DFT results

1. D03 Fe3Ge: DFT-LDA density of states within about 0.4 eV of the Fermi energy 0.939 states/eV per atom, spin polarisation near the Fermi level -14.98 %, highest spin magnetic moment among all atomic sites 2.573 μ_B [experimental value: Fe3Ge (Pm-3m): ordered moment = 2.2 μB (for Fe, by magnetisation measurements)]
2. AlB2-type ScB2 [P6/mmm], Se substituting for B, 1 in 16: WC density of states within about 0.4 eV of the Fermi energy 0.266 states/eV per atom
3. MnAl12 [Im-3], Co substituting for Mn, 1 in 4: WC density of states within about 0.4 eV of the Fermi energy 0.306 states/eV per atom
4. BaGa [P63/mmc]: r2SCAN-L density of states within about 0.4 eV of the Fermi energy 0.923 states/eV per atom
5. Al1 Sc2 Si2 [C2/m]: HISS density of states within about 0.4 eV of the Fermi energy 0.329 states/eV per atom
6. Al3 Ca3 Ge2 Pd1 [P31m], As-for-Ge substitution (As_Ge), 1-in-6 replacement: vdW-DF-cx density of states within about 0.4 eV of the Fermi energy 0.318 states/eV per atom
7. As1 Sb4 Te7 [P-3m1]: DFT-LDA density of states within about 0.4 eV of the Fermi energy 0.377 states/eV per atom
8. In1 La2 Pd4 Si3 [P-4m2], neutral H interstitial (H_i), 30-site supercell: r2SCAN+SOC density of states within about 0.4 eV of the Fermi energy 0.498 states/eV per atom